1. Pb2GeSe3 in P-3m1, P-3m1 order with 33% unlike pairs: HSEsol computed VBM–CBM gap 0.4 eV
2. InGaAl2O6 in R3, rhombohedral, -3.6% biaxial strain in the (10-10) plane: r2SCAN (remark: doubtful) directional harmonic mean hole mass ⟨1/mh*⟩⁻¹ 1.566 m0
3. WSSe, freestanding sheet: PBEsol ⟨dNN⟩ 2.455 Å, distance between the outermost atomic planes 3.339 Å, cell parameter a 3.174 Å, ⟨dNN⟩ (W site, 6-fold coordination) 2.480 Å
4. zinc selenide (ZnSe) in P4/nmm, tetragonal, +1.5% biaxial strain in the (001) plane: PBE+D3(BJ) lowest zone-center optical phonon frequency (negative if imaginary) 77.38 cm⁻¹, average electronic part of the relative permittivity 7.855; vs observed: unstrained ZnSe (F-43m): electronic permittivity 5.7
5. SrBaZr2O6 in Pmm2, orthorhombic: PBEsol ρ_calc 5.789 g/cm^3, ⟨dNN⟩ 2.217 Å, cell parameter a 4.160 Å, cell length b 8.315 Å, length of lattice vector c 4.174 Å, ⟨dNN⟩ (Ba site, 4-fold coordination) 2.916 Å
6. SnPtS4 in P-3m1, trigonal: PBE+D3(BJ) cell parameter a 3.616 Å, length of lattice vector c 10.63 Å, ρ_calc 6.099 g/cm^3, ⟨dNN⟩ 2.486 Å, distance from tin to the closest atom in its first coordination shell 2.567 Å, longest Sn–X distance (X = first-shell neighbor) 2.567 Å
7. CuNi3In2 in P-6m2, hexagonal, +1% biaxial strain in the (0001) plane: SCAN DOS near EF (about ±0.2 eV) 0.451 states/eV per atom
8. alpha-cristobalite silica: rigid-ion Morse (force field) volume per atom 13 Å3/atom; vs observed: volume 14.27 Å³/atom (296 K, diffraction)
9. TaReS4 in P-6m2: PBE+D3(BJ) heat of formation -0.8 eV/atom
10. magnesium germanium nitride (MgGeN2) in R-3m, rhombohedral, -2% biaxial strain in the (0001) plane: vdW-DF-C09 computed smallest direct gap 2.723 eV; vs observed: MgGeN2 (Pna21): band gap 4.28 eV (film, optical transmittance)
11. BaPbZr2O6 in P4/mmm, +1.6% uniaxial strain along [001], other dimensions held: PET-OMAD-S (machine-learned potential) strain energy 3.336 meV per atom, tension-positive uniaxial stress 4.530 GPa
12. ordered Cd0.8Zn0.2Te in Imm2, orthorhombic: PBE+D4 computed smallest direct gap 0.624 eV; vs observed: Cd0.8Zn0.2Te (alloy, F-43m): band gap 1.57 eV (300 K, optical transmission cut-on)